Calculated properties

## BeGa2S4 in I-42m
r2SCAN shifted to the HSE06 gap results
refractive index at 589 nm (across c): 2.41
refractive index at 589 nm (along c): 2.45

## BrCl2Sc2 in C2/m
r2SCAN+rVV10 shifted to the HSE06 gap results
refractive index at 589 nm (at 35° from c): 1.21
refractive index at 589 nm (along b): 1.82
refractive index at 589 nm (at 16° from a): 1.92

## KSbF5 in Cm
r2SCAN shifted to the HSE06 gap results
refractive index at 589 nm (at 19° from c): 1.45
refractive index at 589 nm (along b): 1.48
refractive index at 589 nm (at 33° from a): 1.49

## ClCsO3 in R3m
r2SCAN shifted to the HSE06 gap results
refractive index at 589 nm (across c): 1.69
refractive index at 589 nm (along c): 1.54
expt.: refractive index = 1.587 (powder, at 589 nm, in the basal plane, grain immersion in white light), refractive index = 1.508 (powder, at 589 nm, along c, grain immersion in white light)

## NaPdCl4 in P21/c
r2SCAN+rVV10 shifted to the HSE06 gap results
refractive index at 589 nm (at 5° from a): 2.36
refractive index at 589 nm (nearly perpendicular to the ab plane): 2.75
refractive index at 589 nm (at 5° from b): 4.58

## BiMg2O6Sb in R3
r2SCAN shifted to the HSE06 gap results
refractive index at 589 nm (across c): 2.14
refractive index at 589 nm (along c): 2.12

## F7HRb2Ti in P2_1/m
r2SCAN shifted to the HSE06 gap results
refractive index at 589 nm (at 3° from c): 1.46
refractive index at 589 nm (along b): 1.47
refractive index at 589 nm (nearly perpendicular to the bc plane): 1.49

## ordered Ba1.5Sr0.5ReN3 in P-3m1
r2SCAN shifted to the HSE06 gap results
refractive index at 589 nm (across c): 2.38
refractive index at 589 nm (along c): 2.31

## Na2Zn(OH)4 in P21/c
r2SCAN shifted to the HSE06 gap results
refractive index at 589 nm (at 30° from a): 1.56
refractive index at 589 nm (at 10° from c): 1.57
refractive index at 589 nm (along b): 1.58

## Tl2GeBr4 in C2/m
r2SCAN+rVV10 shifted to the HSE06 gap results
refractive index at 589 nm (at 17° from a): 2.52
refractive index at 589 nm (along b): 2.61
refractive index at 589 nm (at 43° from c): 2.71

## C7H7NO6Zn in C2/c
r2SCAN+rVV10 shifted to the HSE06 gap results
refractive index at 589 nm (perpendicular to the ab plane): 1.52
refractive index at 589 nm (along a): 1.86
refractive index at 589 nm (along b): 1.86

## Cl8NpTl2Y in P2/m
r2SCAN+rVV10 shifted to the HSE06 gap results
refractive index at 589 nm (at 32° from a): 1.76
refractive index at 589 nm (along b): 1.86
refractive index at 589 nm (at 31° from c): 1.89

## Ca4RaTe5 in C2/m
r2SCAN+rVV10 shifted to the HSE06 gap results
refractive index at 589 nm (along b): 2.59
refractive index at 589 nm (at 52° from a): 2.60
refractive index at 589 nm (at 22° from c): 2.61

## Ba2FeO4 in Pnma
r2SCAN+U shifted to the HSE06 gap results
refractive index at 589 nm (along a): 2.21
refractive index at 589 nm (along b): 2.32
refractive index at 589 nm (along c): 2.08

## AlAs2CsRb2 in Ibam
r2SCAN+rVV10 shifted to the HSE06 gap results
refractive index at 589 nm (along a): 3.18
refractive index at 589 nm (along b): 2.63
refractive index at 589 nm (along c): 2.92

## K3Pu2S6U in C2/m
r2SCAN+rVV10 shifted to the HSE06 gap results
refractive index at 589 nm (at 6° from a): 2.15
refractive index at 589 nm (along b): 2.29
refractive index at 589 nm (nearly perpendicular to the ab plane): 2.22

## Ag2LiS4U in P2/m
r2SCAN shifted to the HSE06 gap results
refractive index at 589 nm (along b): 3.33
refractive index at 589 nm (at 42° from c): 3.32
refractive index at 589 nm (at 25° from a): 4.11

## ClMoO4Sc in P4/nmm
r2SCAN shifted to the HSE06 gap results
refractive index at 589 nm (across c): 1.98
refractive index at 589 nm (along c): 1.97

## Cl6Cs2GeLi2 in C2/m
r2SCAN+rVV10 shifted to the HSE06 gap results
refractive index at 589 nm (at 4° from a): 1.79
refractive index at 589 nm (along b): 1.80
refractive index at 589 nm (nearly perpendicular to the ab plane): 1.83

## Cl6IrNiRb in P312
r2SCAN+U+rVV10 shifted to the HSE06 gap results
refractive index at 589 nm (across c): 1.89
refractive index at 589 nm (along c): 1.83

## HfMnSe3 in Ama2
r2SCAN+rVV10 shifted to the HSE06 gap results
refractive index at 589 nm (along a): 3.71
refractive index at 589 nm (along b): 3.24
refractive index at 589 nm (along c): 3.56

## Ac3BiRb4S8 in R-3m
r2SCAN shifted to the HSE06 gap + SOC results
refractive index at 589 nm (across c): 2.48
refractive index at 589 nm (along c): 2.30

## NdRbSe4 in P4/nbm
r2SCAN+rVV10 shifted to the HSE06 gap results
refractive index at 589 nm (across c): 3.05
refractive index at 589 nm (along c): 2.37

## perovskite O3RhSc
r2SCAN shifted to the HSE06 gap results
refractive index at 589 nm (along a): 2.84
refractive index at 589 nm (along b): 2.72
refractive index at 589 nm (along c): 2.77

## Ba2CaCuSb2F14 in C2/c
r2SCAN shifted to the HSE06 gap results
refractive index at 589 nm (at 40° from c): 1.59
refractive index at 589 nm (along b): 1.59
refractive index at 589 nm (at 44° from a): 1.60

## C12H32O22Yb2 in P-1
r2SCAN+rVV10 shifted to the HSE06 gap results
refractive index at 589 nm (at 20° from a): 1.51
refractive index at 589 nm (at 41° from c): 1.52
refractive index at 589 nm (at 46° from b): 1.54

## O4TiV in P2_1/c
r2SCAN+U shifted to the HSE06 gap results
refractive index at 589 nm (at 28° from a): 2.46
refractive index at 589 nm (along b): 2.63
refractive index at 589 nm (at 10° from c): 2.72

## Ge2O7Y2 in C2/m
r2SCAN shifted to the HSE06 gap results
refractive index at 589 nm (at 6° from c): 1.76
refractive index at 589 nm (along b): 1.79
refractive index at 589 nm (nearly perpendicular to the bc plane): 1.79
expt.: Ge2O7Y2 (P41212): refractive index = 1.84

## K2NdTmS4 in P2/m
r2SCAN+rVV10 shifted to the HSE06 gap results
refractive index at 589 nm (perpendicular to the ab plane): 2.18
refractive index at 589 nm (along b): 2.31
refractive index at 589 nm (along a): 2.32

## ClLuO3Ra2 in P4/nmm
r2SCAN shifted to the HSE06 gap results
refractive index at 589 nm (across c): 1.92
refractive index at 589 nm (along c): 1.94

## BCu2FeO5 in P2_1/c
r2SCAN+U shifted to the HSE06 gap results
refractive index at 589 nm (at 17° from a): 2.04
refractive index at 589 nm (along b): 2.25
refractive index at 589 nm (at 25° from c): 2.34

## CsNiRuBr6 in P312
r2SCAN+U+rVV10 shifted to the HSE06 gap results
refractive index at 589 nm (across c): 2.17
refractive index at 589 nm (along c): 1.97